Simulation summary

In4Ga4SSe7 (space group P1), neutral Se interstitial, 32-atom cell
functional: optB88-vdW
computed largest energy gap near the Fermi level: 0.374 eV
computed ε(lowest unoccupied) − ε(highest occupied): 0.374 eV

tetragonal H1 N1 Ra1 (space group I4mm), neutral interstitial H (Hᵢ), 24-atom cell
functional: DD-PBE0
remark: doubtful
computed largest energy gap near the Fermi level: 1.134 eV

wurtzite-stannite copper cadmium germanium sulfide (space group Pmn2₁)
functional: DD-r2SCANH+SOC
remark: doubtful: differences from other cells or methods may come from unequal k-meshes, smearings or other settings
computed largest energy gap near the Fermi level: 1.778 eV
computed ε(lowest unoccupied) − ε(highest occupied): 1.778 eV
experimental value: band gap 2.05 eV (orthorhombic wurtzite-like, quoted from earlier experiment)

CdZnGeO4 (space group Imma)
functional: DFT-HSE06
computed largest energy gap near the Fermi level: 2.592 eV
computed ε(lowest unoccupied) − ε(highest occupied): 2.592 eV

As2SSe2 (space group C2/m), Sb substituting for Se (3-fold site), 1 in 12
functional: HSE06+D3(BJ)
computed largest energy gap near the Fermi level: 0.863 eV
computed ε(lowest unoccupied) − ε(highest occupied): 0.000 eV
experimental value: undoped As2SSe2 (amorphous): optical gap 1.62 eV (298 K, photon energy where absorption coefficient is about 8 cm-1, optical transmission)

rhombohedral K1 Rh1 Se2 (space group R-3m), Ba at the K position (Ba_K), 14.3% Ba
functional: SCAN
computed largest energy gap near the Fermi level: 1.058 eV
computed ε(lowest unoccupied) − ε(highest occupied): 0.000 eV

rhombohedral Bi1 I6 In2 Na1 (space group R3), neutral vacancy on the In sublattice (V_In) (site 1 of 2), 30-atom cell
functional: DFT-r2SCAN
computed largest energy gap near the Fermi level: 1.264 eV
computed ε(lowest unoccupied) − ε(highest occupied): 0.375 eV

lanthanum iron garnet (La₃Fe₅O₁₂), Ca at the La position (Ca_La), 1 in 12
functional: DFT-r2SCAN
computed largest energy gap near the Fermi level: 0.847 eV
computed ε(lowest unoccupied) − ε(highest occupied): 0.000 eV

orthorhombic Br2 O1 Sr2 (space group Ibam)
functional: SG4
computed largest energy gap near the Fermi level: 3.344 eV
computed ε(lowest unoccupied) − ε(highest occupied): 3.344 eV

tetragonal Cs1 F5 Pb2 (space group I4/mmm)
functional: DFT-HSE06
computed largest energy gap near the Fermi level: 4.921 eV
computed ε(lowest unoccupied) − ε(highest occupied): 4.921 eV

Ga2Al4AsSb5 (space group C2), neutral Sb-on-Al antisite (next to 4 Sb), 36-atom cell
functional: DD-RSH-CAM
remark: doubtful: the moment doesn't fit the electron count, so bands are partly filled on this k-mesh
computed largest energy gap near the Fermi level: 0.229 eV
computed ε(lowest unoccupied) − ε(highest occupied): 0.000 eV
net spin magnetization integrated over the cell: 1 μB
highest spin moment of any atom: 0.062 μB

rhombohedral perovskite lanthanum gallate
functional: DFT-HSE06
computed largest energy gap near the Fermi level: 5.443 eV
computed ε(lowest unoccupied) − ε(highest occupied): 5.443 eV
experimental value: LaGaO3 (orthorhombic perovskite, Pnma): band gap 4.4 eV

Ag2ZnSnS3Te (space group P1), P substituting for S (site 2 of 2), 1 in 15
functional: DFT-HSE06
computed largest energy gap near the Fermi level: 0.793 eV
computed ε(lowest unoccupied) − ε(highest occupied): 0.000 eV

triclinic C6 Cu1 Fe1 K2 N6 (space group P-1), neutral vacancy on the K sublattice (V_K), 32-atom cell
functional: DFT (LDA)
computed largest energy gap near the Fermi level: 3.731 eV
computed ε(lowest unoccupied) − ε(highest occupied): 0.000 eV

In2GaP3 (space group P21), Al substituting for Ga, 1 in 4
functional: DFT-PBEsol
computed largest energy gap near the Fermi level: 0.908 eV
computed ε(lowest unoccupied) − ε(highest occupied): 0.908 eV

YAlGeO5 (space group Pbam)
functional: DFT (LDA)
computed largest energy gap near the Fermi level: 4.087 eV
computed ε(lowest unoccupied) − ε(highest occupied): 4.087 eV